Simulation summary

Calculations on TiAgCuW (P4mm, #99) with r²SCAN yield an average volume per atom of 15.3 A^3/atom.

Calculations on antifluorite dipotassium selenide with GGA-PBE yield an average volume per atom of 38.7 A^3/atom. When it is measured, the volume is 37.69 Å³/atom (diffraction).

With LDA, we obtain for Cu3Al2GaO6 (C2/m, #12) an average volume per atom of 9.9 A^3/atom.

Calculations on TiTaCN (P4/mmm, #123) with GGA-PBE yield an average volume per atom of 10.5 A^3/atom.

With PET-OMAD-S (machine-learned potential), we obtain for BN (Fm-3m) an average volume per atom of 5.3 A^3/atom. When BN (F-43m) is measured, the volume is 5.91 Å³/atom (diffraction).

With PET-OMat-S (machine-learned potential), we obtain for BaSn (Cmcm) an average volume per atom of 40.8 A^3/atom. When BaSn (Cmcm) is measured, the volume is 38.53 Å³/atom (diffraction).

Calculations on ZrVC2 (P4/mmm, #123) with SevenNet-l3i5 (machine-learned potential) yield an average volume per atom of 11.3 A^3/atom.

Calculations on diamond cubic elemental tin (-2% [111] uniaxial strain) with GGA-PBE yield an average volume per atom of 36.9 A^3/atom. Experimentally, unstrained Sn (Fd-3m) has a volume of 34.19 Å³/atom (diffraction).